PdSe2 (palladium diselenide) (P2_1/c), +2% (001) biaxial strain by DFT (LDA) → atomic volume 20.0 Å3/atom; vs measured: unstrained PdSe2 (Pbca): volume = 21.20 Å³/atom (diffraction)
Al2BAs3 (P3m1), +3% biaxial strain in the (0001) plane, other dimensions held by B3PW91 → calculated minimum direct band gap 1.342 eV
MgPb4Te4Se (C2/m) by DFT-HSE06 → atomic volume 31.8 Å3/atom
Tl2ICl (Amm2), +1% biaxial strain parallel to (001), zero out-of-plane strain by rVV10 → strain energy 1.098 meV per atom, mean biaxial stress (tension positive) 0.482 GPa
InGa2AlAs4 (Pmm2), +1.6% (100) biaxial strain by DFT-r2SCAN → strain energy 5.619 meV per atom, mean biaxial stress (tension positive) 2.289 GPa
YCu4Ag (F-43m) by DFT-r2SCAN → ρ(300 K) 28.0 uOhm cm
Pd3Cu (I4/mmm) by PET-MAD-S 1.6 (machine-learned potential) → ΔEf -0.07 eV/atom
CaZnSi (Imma), on the lattice of CaAlSi by DFT-HSE06 → average DOS within approximately ±0.2 eV of the Fermi level 0.299 states/eV per atom